AM05 gives a neutral missing cobalt atom (V_Co) (site 1 of 2) in Co3 Ni1 Si8 [Cmmm, orthorhombic] (simulation box of 24 atoms) a density of states within about 0.4 eV of the Fermi level of 0.263 states/eV per atom.
SCAN predicts that tellurium replacing selenium (Te_Se) in S1 Se1 Ti2 [Imm2, orthorhombic] (25% Te doping) has a density of states within about 0.4 eV of the Fermi level of 0.319 states/eV per atom.
r²SCAN predicts that a Mo1 N1 Ti1(100) slab [Imma, orthorhombic] (thickness t = 8.3 Å) has a work function of 3.45 eV.
PET-MAD-S 1.6 (machine-learned potential) gives Ge substituting for Ga in InGaTe2 [R-3m] (1 in 7) a substitution energy of 0.48 eV.
GGA-PBEsol gives In1 O6 Sc3 [Pc, monoclinic] a theoretical band gap of 3.74 eV.
GGA-PBE gives Al1 Ga1 P2 [R3m, rhombohedral] a bulk modulus of 80 GPa.
GGA-PBE predicts that Ge1 Sn1 Te2 [Cm, monoclinic] has a formation energy of -0.19 eV per atom.
MS2 predicts that an Al1 Ga1 Mg1 O4(11-20) slab [R3m, rhombohedral] (thickness t = 6.3 Å) (remark: doubtful: it includes the strain energy of another functional's geometry) has a surface energy of 0.94 J/m².
r²SCAN predicts that the (110) surface of TaNbRu2 [P4/mmm] (8.7 Å film) has a surface energy of 2.56 J/m².
GGA-PBE predicts that the (110) surface of AgCuNiSn [F-43m] (8.9 Å film) has a work function of 4.35 eV.
GGA-PBEsol predicts that C2 Nb1 Sc1 [R-3m, rhombohedral] has a density of states within about 0.2 eV of the Fermi level of 0.161 states/eV per atom and a mean Fermi velocity of 5.358 10⁵ m/s.
In the lab, bulk SrO (Fm-3m) shows a band gap of 5.8 eV. DFT-LDA gives a NaCl-type SrO(110) slab (thickness t = 7.2 Å) a theoretical band gap of 1.96 eV.
DFT-LDA gives an Al1 Ga1 Hg1 O4(11-20) slab [R3m, rhombohedral] (thickness t = 4.7 Å) an ionization potential of 6.91 eV.
GGA-PBEsol predicts that B1 N1 [P-6m2, hexagonal] (remark: doubtful) has a hole mass (harmonic mean over directions) of 0.905 m_e.
PBE0 gives an orthorhombic BaH2(010) slab (thickness t = 10.3 Å) an ionization potential of 4.55 eV.
GGA-PBEsol gives In1 N2 Y1 [P4/mmm, tetragonal] a formation energy of -0.84 eV per atom.
Measurements on Cd1 Cl2 (R-3m) find a formation enthalpy of -391.5 kJ/mol (298 K). PBE+D3(BJ) predicts that Cd1 Cl2 [R-3m, rhombohedral] has a formation energy of -1.21 eV per atom.
Experimentally, LaSe (Fm-3m) has a volume of 27.82 Å³/atom (diffraction). DFT-LDA gives rock-salt LaSe a volume of 26.8 Å³ per atom.
r²SCAN predicts that boron replacing germanium (B_Ge) in C7 Ge1 [P-43m, cubic] (sublattice concentration 1/8) has a substitution energy of -4.39 eV.
rev-vdW-DF2 gives Ge4 S1 Se2 Te1 [Pm, monoclinic] a formation energy of -0.27 eV per atom.
PBEsol+D3 gives a two-dimensional crystal of Bi5 Sb1 Te9 (remark: doubtful: it includes the strain energy of another functional's geometry) a formation energy of -0.09 eV per atom.
PET-OMAD-S (machine-learned potential) gives the (111) surface of fluorite-type PtAl2 [Fm-3m] (13.6 Å film) a surface energy of 1.20 J/m².
LDA (VWN) predicts that a Bi1 Ga1(100) slab [P4/nmm, tetragonal] (thickness t = 11.7 Å) has a density of states within about 0.2 eV of the Fermi level of 0.475 states/eV per atom.
GGA-PBEsol gives a C1 Hf1 Ti1(010) slab [Cmmm, orthorhombic] (thickness t = 11.5 Å) a surface energy of 2.70 J/m².